Computed values

When AlGa3P2As2 in No. 6 is calculated with DFT (LDA), the volume is 21.0 Å3/atom.
We ran DFT-PBEsol on Al2Sc4InGaN8 in No. 65 and found that its mh* (harmonic average over directions) is 0.282 m₀ and its AlSc2InN4–AlSc2GaN4 mixing energy (I4/mmm endmembers as reference) is -7.157 meV per atom.
We ran DFT-PBEsol on Sn5Ge2Si3 in R3m and found that its average DOS within approximately ±0.4 eV of the Fermi level is 0.171 states/eV per atom.
We ran DFT (r2SCAN) on the point defect V_{Si}× (next to 1 Mo, 5 Si, 3 Ta and 1 W) in TaWMoSi6 in No. 42 (27 atoms per supercell) and found that its avg. 1NN radial relaxation around the defect (+ outward, − inward) is 0.010 Å and its displacement d_max of the most displaced host atom is 0.073 Å.
When InGaAlAs3 in P3m1 is calculated with DFT-PBE, the calculated minimum vertical band gap is 0.179 eV.
We ran DFT-PBE on the point defect Sb_{Nb} (site 1 of 2) in TaNbN2 in No. 8 (on 1 of 6 sublattice sites) and found that its average DOS within approximately ±0.4 eV of the Fermi level is 0.096 states/eV per atom.
When a neutral Ta vacancy (site 3 of 4) in Ta5NbN6 in P-6 (36-atom cell, from the pure elements) is calculated with LAK (remark: doubtful: it includes the strain energy of another functional's geometry), the formation energy is 3.37 eV.
We ran MS2 on the point defect C_{N} (site 4 of 4) in alpha-silicon nitride in No. 159 (on 1 of 16 sublattice sites) (remark: doubtful: it includes the strain energy of another functional's geometry) and found that its substitutional energy is 3.73 eV.
When the point defect Br_{S} (site 1 of 2) in tungsten sulfoselenide in No. 12 (on 1 of 8 sublattice sites) is calculated with PBE+D3(BJ), the substitutional energy is 1.99 eV.
We ran DFT-PBEsol on the (010) facet of Lu2AlGaB8 in No. 38 (9.2 Å thick film) and found that its average DOS within approximately ±0.2 eV of the Fermi level is 0.343 states/eV per atom.
We ran DFT (LDA) on a neutral As vacancy in Ga4P2SbAs in I-4 (40-atom cell, from the pure elements) (remark: doubtful: it includes the strain energy of another functional's geometry) and found that its formation energy is 3.57 eV.
We ran optB88-vdW on an isolated sheet of W2SSe3 in No. 12 (2-layer slab) and found that its electron affinity is 3.77 eV.
When Sn3CGe2 in No. 156 is calculated with PBE+rVV10L (remark: doubtful), the average DOS within approximately ±0.2 eV of the Fermi level is 0.129 states/eV per atom.
When Sc3InGa2N6 in No. 12 is calculated with DFT-PBE, the average distance from In to its 6 nearest neighbors is 2.302 Å and the average distance from Ga to its 6 nearest neighbors is 2.214 Å.
We ran SevenNet-l3i5 (machine-learned potential) on the (110) facet of cubic boron arsenide in No. 216 (15.3 Å thick film) and found that its specific surface energy is 1.01 J/m^2.
We ran DFT-PBEsol on the point defect Y_{In}× in Y2InN3 in No. 164 (24-atom cell, μi = μi(pure element)) and found that its formation energy is -3.72 eV.
When Hf3Ti2N5 in No. 166 is calculated with DFT-PBE, the average DOS within approximately ±0.4 eV of the Fermi level is 0.374 states/eV per atom.
When Ge4SSe3 in Pm is calculated with rev-vdW-DF2, the polycrystalline shear modulus in the Voigt-Reuss-Hill approximation is 20.59 GPa, the Hill Young's modulus EH is 50.38 GPa and the νH is 0.223.
When the (110) surface of thortveitite-type In2Ge2O7 in C2/m (16.0 Å film) is calculated with hybrid DFT (HSE06), the calculated minimum vertical band gap is 3.305 eV. Measurements on bulk In2Ge2O7 (C2/m) find a band gap of 4.43 eV.
When the (111) facet of cuprite (cuprous oxide) (12.2 Å thick film) is calculated with DFT (r2SCAN), the IP is 4.75 eV. In the lab, it shows an ionisation energy of 5.78 eV ((111) face, 90 K, 6 eV laser photoemission).
We ran DFT-PBE on MnFeGe4 in No. 97 and found that its formation energy from the elements is -0.06 eV/atom.
When the point defect Sr_{Y} in yttrium hexaboride in No. 221 (on 1 of 8 sublattice sites) is calculated with DFT-PBE, the average DOS within approximately ±0.4 eV of the Fermi level is 0.118 states/eV per atom.
When Cu2In2STeSe2 in No. 5 is calculated with DFT (r2SCAN) (remark: doubtful: it includes the strain energy of another functional's geometry), the Cu2In2SSe3–Cu2In2STe3 mixing energy (C2 endmembers as reference) is 4.799 meV per atom.
We ran hybrid DFT (HSE06) on the point defect As_{P} (site 1 of 5) in In4AlP5 in No. 8 (on 1 of 15 sublattice sites) and found that its calculated maximum gap around the Fermi energy is 1.503 eV and its calculated HOMO-LUMO gap is 1.503 eV. Experimentally, Al0.2In0.8P (P63mc) has a band gap of 1.8 eV (nanostructure, 300 K, broad cathodoluminescence peak assigned to the shell).